1. BiPb in P4/mmm, (110) facet, slab thickness = 9.8 Å: PBE WF 3.7 eV
2. rhombohedral Bi, (112̄0) facet, slab thickness = 13.7 Å: PBE avg. NN distance r_NN 3.062 Å, vertical distance between the film's topmost and bottommost nuclei 11.28 Å, shortest nearest-neighbor distance 3.054 Å
3. In₃NAs₂ in Imm2: WC mean atomic volume 24 A^3/atom
4. TaKO₃ in R3m: PBE mean atomic volume 13 A^3/atom [measured: TaKO3 (Pm-3m): volume = 12.69 Å³/atom (298 K, diffraction)]